Simulation summary

InAlB$_2$N$_4$ in No. 156 was studied in LDA (remark: without LO-TO splitting), where its highest-frequency Γ mode without LO–TO splitting equals 1161 cm⁻¹.
Na$_3$TaO$_4$ (sodium orthotantalate) in No. 121 was studied in MACE-MPA-0 (machine-learned potential) (remark: without LO-TO splitting), where its highest-frequency Γ mode without LO–TO splitting equals 790 cm⁻¹.
When Y3Fe5O12 (Ia-3d) is measured, the highest zone-centre phonon is 739 cm⁻¹ (single crystal, polarised Raman scattering). Within r2SCAN, Y$_3$Fe$_5$O$_{12}$ (YIG) in No. 230 (remark: without LO-TO splitting) is found to have a highest-frequency Γ mode without LO–TO splitting of 730 cm⁻¹.
Within LDA, GeSi$_7$ in No. 121 (remark: without LO-TO splitting) is found to have a highest-frequency Γ mode without LO–TO splitting of 511 cm⁻¹.
C$_2$H$_4$N$_2$S$_2$ in No. 14 (under 1 GPa) was studied in r2SCAN+D3(BJ) (remark: without LO-TO splitting), where its highest-frequency Γ mode without LO–TO splitting equals 3209 cm⁻¹.
C$_2$H$_9$N$_4$O$_4$Bi in No. 9 was studied in SevenNet-0+D3(BJ) (machine-learned potential) (remark: without LO-TO splitting), where its highest-frequency Γ mode without LO–TO splitting equals 3337 cm⁻¹.
Within EAM (force field), Co$_5$PtNi$_2$ in No. 139 (remark: without LO-TO splitting) is found to have a highest-frequency Γ mode without LO–TO splitting of 304 cm⁻¹.
CsPbGeO$_3$F in No. 187 was studied in SevenNet-0+D3(BJ) (machine-learned potential) (remark: without LO-TO splitting), where its highest-frequency Γ mode without LO–TO splitting equals 797 cm⁻¹.